Simulation summary

Task: estimate the DFT-PBEsol result for the (110) surface plane of NaPb in P4/mmm (9.5 Å slab).
Answer: average nearest-neighbor distance ⟨dNN⟩ 3.266 Å, z_max − z_min of the slab's atomic positions 7.941 Å and smallest interatomic separation 3.151 Å

Q: What does HSE06@PBE give for the (11-20) surface plane of LaYO₃ in P3m1 (3.8 Å slab)?
A: The computed minimum direct band gap is 4.579 eV.

Q: What does DFT-PBE give for the (001) surface plane of WMo₂ in Fmmm (6.7 Å slab)?
A: The surface energy σ is 2.94 J m-2.

Task: estimate the PBE+D3(BJ) result for the (010) surface plane of AuGaO₃ in Cc (6.3 Å slab).
Answer: E_vac − E_CBM 5.03 eV

Task: estimate the DFT-PBE result for RuAl₂B₆ in R-3m.
Answer: density of states within about 0.4 eV of the Fermi energy 0.407 states/eV per atom

Task: estimate the rev-vdW-DF2 result for a 2D slab of CrAsBr in P3m1 (2-layer stack) (remark: doubtful: the gap is so narrow that the bands may be crossed or inverted).
Answer: computed energy gap 0.10 eV

Q: What does DFT-HSE06 give for cubic double perovskite Ba₂NaOsO₆?
A: The largest local magnetic moment (spin contribution) is 0.439 μ_B.

Task: estimate the DFT-PBE result for Co2Cu in I4/mmm.
Answer: formation energy from the elements 0.11 eV per atom

Q: What does DFT-PBE give for a molybdenum atom occupying a rhenium lattice site (Mo_Re) in TaRe in Cmmm (1/16 substitution)?
A: The density of states within about 0.4 eV of the Fermi energy is 0.547 states/eV per atom.

Task: estimate the rev-vdW-DF2 result for a neutral oxygen interstitial (Oᵢ) in WTaTe₄ in P-6m2 (cell size N_atoms = 24).
Answer: maximum host-atom displacement Δr_max 0.168 Å

Q: What does PET-OMat-S (machine-learned potential) give for a tin atom occupying a titanium lattice site (Sn_Ti) (site 3 of 3) in Hf₂Ti₅N₇ in P-1 (1/10 substitution)?
A: The ΔE_sub is 6.43 eV.

Task: estimate the DFT-PBE result for a (10-10)-oriented slab of TaMo₃N₄ (ca. 7 Å thick).
Answer: density of states within about 0.2 eV of the Fermi energy 0.561 states/eV per atom

Task: estimate the DFT-PBE result for a neutral native nitrogen interstitial (Nᵢ) in willemite-II Si₃N₄ (cell size N_atoms = 28).
Answer: total spin moment ms of the cell 1 μ_B and largest local magnetic moment (spin contribution) 0.181 μ_B

Q: What does DFT-PBE give for a neutral Mo vacancy (14-fold site) in NbWMo2 in Cmm2 (36-atom cell)?
A: The mean outward NN displacement Δr around the defect is -0.012 Å and the maximum host-atom displacement Δr_max is 0.042 Å.

Task: estimate the DFT (LDA) result for InAlAsSb in Pm.
Answer: bulk modulus B 57 GPa

Q: What does DFT-r2SCAN give for a lead atom occupying an aluminum lattice site (Pb_Al) in GaAlO₃ in P-1 (1/6 substitution)?
A: The total spin moment ms of the cell is 0.987 μ_B and the largest local magnetic moment (spin contribution) is 0.245 μ_B.

Q: What does PBE+D3(BJ) give for AgIO₃ in P6₃?
A: The directional harmonic mean hole mass ⟨1/mh*⟩⁻¹ is 2.885 m_0.

Q: What does DFT-r2SCAN give for ordered Ga₀.₇₅Al₀.₂₅Sb in P3m1?
A: The cell length a is 4.334 Å and the length of lattice vector c is 14.28 Å.

Q: What does HSEsol give for the (010) surface plane of In₂GaAs₃ in Cc (19.0 Å slab)?
A: The E_vac − E_VBM is 5.31 eV.

Q: What does DFT (LDA) give for a boron atom occupying a carbon lattice site (B_C) (site 2 of 6) in ZrSiC₂ in P3m1 (1/24 substitution) (remark: doubtful: the moment doesn't fit the electron count, so bands are partly filled on this k-mesh)?
A: The total spin moment ms of the cell is 0.751 μ_B and the largest local magnetic moment (spin contribution) is 0.243 μ_B.

Task: estimate the rSCAN result for a neutral Si vacancy (site 3 of 3) in Ge3Si3N8 in Pm (28-atom cell, from the pure elements) (remark: doubtful: it includes the strain energy of another functional's geometry).
Answer: formation energy 11.65 eV

Q: What does DFT-PBEsol give for a neutral nickel monovacancy (V_Ni) in ZrNi₄Zn in F-43m (24-atom supercell, referenced to the pure elements)?
A: The formation energy is 1.66 eV.

Q: What does DFT-PBEsol give for Al₃P₂As in Imm2?
A: The cell length a is 3.917 Å, the b is 11.75 Å, the length of lattice vector c is 5.539 Å, the mass per unit volume is 2.838 g/cm^3, the average nearest-neighbor distance ⟨dNN⟩ is 2.382 Å and the average distance from As to its 4 nearest neighbors is 2.447 Å.

Task: estimate the PBE+D3(BJ) result for neutral antisite sulfur on the selenium sublattice (S_Se) in SnSSe in P6₃mc (24-atom supercell, +1.6% in-plane biaxial strain, (0001)-oriented in the ordered crystal's frame).
Answer: mean outward NN displacement Δr around the defect -0.022 Å and maximum host-atom displacement Δr_max 0.030 Å

Task: estimate the PW91 result for a gallium atom occupying a zinc lattice site (Ga_Zn) (site 3 of 3) in ordered Mg₀.₅Zn₀.₅O in P3m1 (dopant: Ga, 16.7%) (remark: doubtful).
Answer: total spin moment ms of the cell 0.222 μ_B and largest local magnetic moment (spin contribution) 0.044 μ_B

Task: estimate the PET-OMat-S+D3(BJ) (machine-learned potential) result for ferroelectric LiTaO₃ in R3c.
Answer: highest zone-center phonon frequency of the computed cell 902.1 1/cm

Task: estimate the PBE+D3(BJ) result for a sheet of rhombohedral Bi2Se3 in R-3m (3 layers).
Answer: directional harmonic mean hole mass ⟨1/mh*⟩⁻¹ 2.586 m_0

Experimentally, the (10-10) surface of GaN (P63mc) has an electron affinity of 4.06 eV ((10-10) face, scanning tunnelling spectroscopy in vacuum).
Task: estimate the HSE06@PBE result for the (10-10) surface plane of wurtzite GaN in P6₃mc (13.8 Å slab).
Answer: E_vac − E_CBM 3.67 eV

Q: What does DFT (LDA) give for a 2D slab of Hf₃S₂Se₂Te₂ in C2/m (layer count 1) (remark: doubtful: it includes the strain energy of another functional's geometry)?
A: The formation energy from the elements is -1.24 eV per atom.

Q: What does PBE+D3(BJ) give for a nitrogen atom occupying an oxygen lattice site (N_O) in Föppl-structure LiO (1/16 substitution)?
A: The total spin moment ms of the cell is 1 μ_B and the largest local magnetic moment (spin contribution) is 0.551 μ_B.

Q: What does DFT-r2SCAN give for the (11-20) surface plane of ordered SnSe₀.₅Te₀.₅ in R-3m (8.7 Å slab)?
A: The surface energy σ is 0.19 J m-2.

Q: What does PET-OMat-S (machine-learned potential) give for HfCoNiSi₂ in P4/nmm?
A: The wavenumber of the lowest-lying optical phonon at the Brillouin zone centre (negative if imaginary) is 87.38 1/cm.